DFT results

rhombohedral NaPN$_2$ (space group R$\bar{3}$m, rhombohedral)
functional: r2SCAN meta-GGA
density: 3.81 g/cm³
decomposition energy ΔE$_d$ (compound minus competing phases): 462 meV/atom
cohesion energy: 3.85 eV per atom

triclinic Sr(H$_2$PO$_4$)$_2$·H$_2$O (space group P$\bar{1}$, triclinic)
functional: r2SCAN+rVV10
volume per atom: 10.8 Å^3/atom
observed: volume 10.60 Å³/atom (diffraction)

monoclinic ZrScNaS$_4$ (space group P2$_1$/m, monoclinic)
functional: r2SCAN meta-GGA
calculated smallest direct band-gap energy E$_g$,dir: 1.58 eV

Sr2InTaO6 (space group P21/c)
functional: r2SCAN meta-GGA
elastic shear modulus: 80 GPa
E-modulus: 206 GPa

BaSrSi2O6 (space group C2/c)
functional: r2SCAN meta-GGA
volume per atom: 14.4 Å^3/atom

orthorhombic VTa$_4$B$_5$ (space group Cmcm, orthorhombic), spin polarisation off
functional: DFT (PBE)
density: 12.56 g/cm³
cohesion energy: 7.73 eV per atom
density of states at the Fermi energy: 0.26 per eV per atom

triclinic Ag$_2$HgC$_4$N$_4$ (space group P1, triclinic)
functional: r2SCAN+rVV10
density: 4.64 g/cm³
cohesion energy: 4.62 eV per atom

rhombohedral CuSrF$_4$ (space group R$\bar{3}$, rhombohedral)
functional: DFT (PBE)
volume per atom: 17.0 Å^3/atom
observed: CuSrF4 (I4/mcm): volume 14.16 Å³/atom (diffraction)